Calculated properties

BEEF-vdW, with its ensemble's spread predicts that HgF2 in Fm-3m has a formation energy of -1.44 eV/atom. As measured, it has a formation enthalpy of -405 kJ/mol (298 K). r2SCANh gives Heusler Ru2MnGa (remark: in its own antiferromagnetic order) a net magnetic moment of 0.00 μB/atom. DFT (LDA) predicts that NaCl-type YbSe has an isotropic shear modulus of 48.9 GPa, an isotropic Young's modulus of 118 GPa, an isotropic Poisson's ratio of 0.204, an elastic constant C11 of 181 GPa, an elastic constant C12 of 8.9 GPa and an elastic constant C13 of 8.9 GPa. r2SCAN+rVV10 gives δ-YH2 a cohesive energy of 3.83 eV per atom. DFT (LDA) gives RbOs2O6 in Fd-3m a spin moment of Os of 0.00 μB. DD-r2SCANH with spin-orbit coupling gives orthorhombic BaBr2 in Pnma (on the r2SCAN+rVV10 structure) a computed least direct gap of 6.42 eV. vdW-DF3-opt2 predicts that SeCl4 in C2/c has a lattice constant a of 16.154 Å, a lattice constant b of 9.931 Å, a lattice constant c of 14.491 Å and a cell angle β of 116.74 degrees. vdW-DF2 gives scheelite ZrGeO4 an isotropic shear modulus of 80.8 GPa, an isotropic Young's modulus of 211 GPa, an isotropic Poisson's ratio of 0.307, an elastic constant C11 of 349 GPa, an elastic constant C12 of 145 GPa and an elastic constant C13 of 111 GPa. HSEsol predicts that V6O13 in C2/m has a formation energy of -2.54 eV/atom. As measured, V6O13 (C2/m) has a formation enthalpy of -1062 kcal/mol (298 K). HSEsol predicts that B32 LiIn has an elastic constant C33 of 55.1 GPa, an elastic constant C44 of 42.0 GPa and an elastic constant C66 of 42.0 GPa. Experiment gives it a C44 of 26.66 GPa (single crystal, 293 K, ultrasonic). rev-vdW-DF2 gives rock-salt EuS (remark: the same as its TO mode, since it is a metal in this method) a LO phonon at Γ of 213 cm⁻¹. In the lab, it shows a zone-centre LO phonon of 266.5 cm⁻¹ (cubic, IR measurement). AM05 gives Rb2AgVS4 in Fddd a lattice constant a of 5.723 Å, a lattice constant b of 13.624 Å and a lattice constant c of 23.617 Å. Experiment gives it a = 5.82, b = 13.359, c = 23.184 Å (diffraction, on the paper's own axes). PET-OMAD, Reuss's bound at 300 K, on a structure that the potential relaxed and DFT didn't predicts that ferroelectric NaNO2 has a bulk modulus of 17 GPa. Experimentally, it has a bulk modulus of 21.9 GPa (single crystal, diamond-anvil single-crystal XRD). LDA, under hydrostatic pressure predicts that TbPO4 in I41/amd has a bulk modulus of 165 GPa. r2SCAN+rVV10 predicts that RbFeMo2O8 in P-3m1 (remark: the highest polar mode's) has a TO phonon at Γ of 968 cm⁻¹. RPBE predicts that zinc-blende CuBr has a TO phonon at Γ of 95.1 cm⁻¹. Measurements on it find a zone-centre TO phonon of 135 cm⁻¹ (zincblende, 40 K). PBE+U gives Pb4V2O4(Se2O5)(SeO3)4 in Fdd2 a volume of 16.6 Å³/atom. Experiment gives Pb4V2O4(Se2O5)(SeO3)4 (Fdd2) a volume of 15.07 Å³/atom (296 K, diffraction). r2SCAN-L predicts that TaCl3 in C2/m has a spin moment of Ta of 0.00 μB. SCAN gives PbFCl-type SrClF a volume of 19.4 Å³/atom. Experimentally, it has a volume of 19.74 Å³/atom (diffraction). DFT (r2SCAN) predicts that rock-salt TiC has a lattice constant a of 4.328 Å. When TiC (Fm-3m) is measured, a = 4.32 Å. AM05 predicts that β-SiC has a longitudinal speed of sound of 12.1 km/s, a transverse speed of sound of 7.62 km/s and a Debye temperature of 1135 K. Experiment gives SiC (F-43m) a longitudinal speed of sound of 11.2 km/s (cubic) and a Debye temperature of 1200 K (3C, quoted as acoustic-phonon Debye temperature, approximate). Experiment gives SiC (phase not stated) a transverse speed of sound of 7.57 km/s (typical polycrystalline ceramic, density 3.16 g/cm3). vdW-DF-cx predicts that CdI2-type TiCl2 has a formation energy of -1.63 eV/atom. In the lab, TiCl2 (P-3m1) shows a formation enthalpy of -1.781 eV/atom (CdI2 type, 298 K). HSEsol gives InSb-I a computed band gap of 0.41 eV. In experiments on InSb (F-43m), the band gap is 0.18 eV (sphalerite, at Γ). HSE06+D3 predicts that C15 YFe2 has a lattice constant a of 7.403 Å. Experimentally, it has a = 7.357 Å (C15 cubic Laves phase, 300 K, powder XRD). HSEsol predicts that BaMn2Sb2 in I4/mmm has a computed band gap of 0.73 eV. When it is measured, the band gap is 0.41 eV (tetragonal ThCr2Si2-type, four-probe electrical resistivity). MS2 predicts that fluorite-type SrCl2 in Fm-3m has an isotropic shear modulus of 15.2 GPa, an isotropic Young's modulus of 40.2 GPa, an isotropic Poisson's ratio of 0.325, an elastic constant C11 of 75.0 GPa, an elastic constant C12 of 20.0 GPa and an elastic constant C13 of 20.0 GPa. In the lab, SrCl2 (Fm-3m) shows a shear modulus of 16.1 GPa (fluorite), a Poisson's ratio of 0.328 (fluorite, 300 K, Hill average from single-crystal constants, resonance), a C11 of 70.2 GPa and a C12 of 16.4 GPa (195 K, ultrasonic pulse echo). r2SCAN+rVV10 gives Rb2CO3 in P21/c a volume of 17.2 Å³/atom. When it is measured, the volume is 17.98 Å³/atom (diffraction). r2SCANh predicts that Tl2O3 in Ia-3 has a computed least direct gap of 0.17 eV. In experiments on Tl2O3 (Ia-3), the band gap is 1.6 eV (avicennite). RPA gives YSi2 in P6/mmm (geometry optimized with r2SCAN) a cohesive energy of 4.90 eV per atom. optB88-vdW gives CoB in Pnma a spin moment of Co of 0.00 μB. r2SCAN+rVV10, corrected for spin-orbit coupling gives A15 V3Sn in Pm-3n a computed band gap of 0.00 eV. In the lab, V3Sn (Pm-3n) shows a band gap of 0 eV (a metal, no gap). HSE06 with spin-orbit coupling predicts that Li3N in P6/mmm (geometry optimized with r2SCAN) has a computed least direct gap of 2.22 eV.